ScVInC (P-6m2); r²SCAN; electronic density of states near the Fermi level (within about 0.2 eV) 0.392 states/eV per atom
Mg4Ga2O7 (P6_3/mmc, hexagonal), pressurized to 8 GPa; PBEsol; hole effective mass m_h* harmonically averaged over directions 2.580 m_e
MoW2N3 (I4/mmm, tetragonal), pressurized to 6 GPa; r²SCAN; a 2.884 Å; unit-cell parameter c 14.59 Å; mass density 13.84 g/cm3; ⟨d_NN⟩ 2.113 Å; min. W–1NN distance 2.149 Å; longest W bond length in the first coordination shell 2.221 Å
Sn3S2Se (I4/mmm, tetragonal); PBEsol; mass density 5.643 g/cm3; ⟨d_NN⟩ 2.859 Å; a 4.106 Å; unit-cell parameter c 17.43 Å; average nearest-neighbor distance at the 6-coordinate Sn site 2.904 Å
Sn2Si2SO7 (Cm); SevenNet-l3i5 (machine-learned potential); lowest optical phonon frequency at Γ (imaginary shown as negative) 71.66 1/cm
Ru2Co5Ni (P4/mmm, tetragonal); PET-OMat-S (machine-learned potential); B_0 177 GPa
Ta3MoO6 (R3, rhombohedral), uniaxial strain ε = +0.5% along [0001]; PET-MAD-S 1.6 (machine-learned potential); V/N 11 Å^3/atom
AgCuPdSn (F-43m, cubic), lattice parameters set to AgCuNiSn values; r²SCAN; electronic density of states near the Fermi level (within about 0.2 eV) 0.291 states/eV per atom; average Fermi velocity 11.46 10⁵ m/s
MnAl2O4 spinel (Fd-3m, cubic), lattice parameters set to MnFe2O4 values; PBE; largest single-site spin moment (m_max) 4.442 Bohr magnetons; vs expt.: unstrained MnAl2O4 (cubic, Fd-3m): ordered moment 3.91 μB (for Mn, 4.2 K)
wurtzite InAs; GFN1-xTB (tight binding); B_0 53 GPa; vs expt.: InAs (F-43m): bulk modulus 61 GPa
Ca3AsF3 (Pm-3m, cubic); r²SCAN; calculated band gap E_g 2.7 eV
MgNiPBr (Pmm2); MACE-MPA-0 (machine-learned potential) (remark: doubtful: it relaxed to a cell whose proportions differ from the given one's by over 8%; without LO-TO splitting); highest-frequency Γ mode without LO–TO splitting 311 1/cm
ZnNi3O4 (R-3m), -1% biaxial strain in the (0001) plane; PET-OMat-S (machine-learned potential); E(ε) − E(0) 1.716 meV per atom; mean biaxial stress (tension positive) -2.954 GPa
SiC (P-6m2, hexagonal); GFN1-xTB (tight binding); V/N 10 Å^3/atom; vs expt.: SiC (R3m): volume 10.33 Å³/atom (diffraction)
La2Mn2I (P-6m2), +1.5% shear strain between [1-100] and [0001]; PBEsol; ⟨d_NN⟩ 2.795 Å; min. I–1NN distance 3.385 Å; longest I bond length in the first coordination shell 3.444 Å
GePbCSn (Pmm2, orthorhombic); r²SCAN; formation energy per atom 0.8 eV/atom
La2AlNiO6 (P4/mmm, tetragonal), +0.5% isotropic strain within the (001) plane; PBEsol (remark: doubtful); electronic density of states near the Fermi level (within about 0.2 eV) 0.098 states/eV per atom; spin polarization near the Fermi level 0.49 %; largest single-site spin moment (m_max) 0.151 Bohr magnetons
ε-Ti2N (P4_2/mnm, tetragonal); revPBE; electronic density of states near the Fermi level (within about 0.2 eV) 0.511 states/eV per atom
alpha-CaF2, +1% isotropic strain within the (001) plane; HSE06@PBE; calculated band gap E_g 9.1 eV; vs expt.: unstrained CaF2 (Fm-3m): band gap 12.6 eV
GaVC2 (P3m1, trigonal), +1.2% isotropic strain within the (0001) plane; PBEsol; a 3.434 Å; mass density 5.058 g/cm3; ⟨d_NN⟩ 1.960 Å; longest Ga bond length in the first coordination shell 2.123 Å; ε_⊥ (normal to the (0001) plane) -1.642 %
InCu2GaO4 (P-3m1); PBEsol; B_0 146 GPa
Sc4PdGe8 (Pmm2, orthorhombic), pressurized to 5 GPa; PBEsol; V/N 17 Å^3/atom
PdSi (F-43m, cubic), pressurized to 12 GPa; r²SCAN; V/N 18 Å^3/atom; vs expt.: PdSi (Pnma) at ambient pressure: volume 14.65 Å³/atom (diffraction)
La2Ag3Cu3Al4 (Amm2, orthorhombic), uniaxial strain ε = +1.6% along [010]; r²SCAN; a 8.630 Å; lattice parameter b 5.505 Å; unit-cell parameter c 9.432 Å; mass density 6.671 g/cm3; ⟨d_NN⟩ 2.705 Å; min. Ag–1NN distance 2.662 Å
ordered WS0.5Se1.5 (P3m1, trigonal), uniaxial strain ε = -1% along [1-100]; vdW-DF-C09; V/N 19 Å^3/atom
ordered Ba0.5Ca0.5CrO3 (P4/mmm, tetragonal), -2% isotropic strain within the (001) plane; PBE (remark: not the ground state; doubtful); largest single-site spin moment (m_max) 1.807 Bohr magnetons
Sr2Mn2O5 (Pbam, orthorhombic); CHGNet 0.3.0 (machine-learned potential) (remark: not the ground state); V/N 13 Å^3/atom; vs expt.: volume 12.58 Å³/atom (diffraction)
NiAsTe (Immm, orthorhombic); vdW-DF-C09; V/N 19 Å^3/atom
2H-WTe2; rVV10; V/N 27 Å^3/atom
LaCuOS (P4/nmm, tetragonal); HSE06; calculated band gap E_g 3.0 eV; vs expt.: band gap 3.1 eV (ZrCuSiAs type, direct)
MgZn5Se6 (R3, rhombohedral); MACE-MPA-0 (machine-learned potential) (remark: without LO-TO splitting); highest-frequency Γ mode without LO–TO splitting 267 1/cm
MoC (P6_3/mmc, hexagonal); PBEsol; V/N 12 Å^3/atom